Formula & Space group & System & Method & Volume [Å³ per atom] & measured \\
\hline
rhombohedral FrKF2 & R-3m & (0001)-plane biaxial strain: -3.6% & PET-MAD-S 1.6 (machine-learned potential) & 23.8 & - \\
Ag2PbO2 & C2/c & - & r2SCAN & 17.7 & volume 17.34 Å³/atom (diffraction) \\
cubic FrCs3At4 & Im-3m & - & r2SCAN & 53.3 & - \\
orthorhombic MgCuO2 & Cmme & +1.5% [010] uniaxial strain & HSE06 & 9.5 & - \\